Computed values

We ran hybrid DFT (HSE06) on Cu2HgSnS4 in I-42m (at a pressure of 4 GPa) and found that its computed smallest direct gap is 0.836 eV and its median energy of the optical transitions is 4.923 eV. When Cu2HgSnS4 (I-42m) at ambient pressure is measured, the band gap is 0.9 eV (powder, diffuse reflectance).
When zinc-blende BeTe ((111)-plane biaxial strain: +0.8%) is calculated with B3PW91, the computed smallest direct gap is 4.807 eV. Experiment gives unstrained BeTe (zinc blende, F-43m) a smallest direct gap of 4.1 eV (300 K, optical reflection).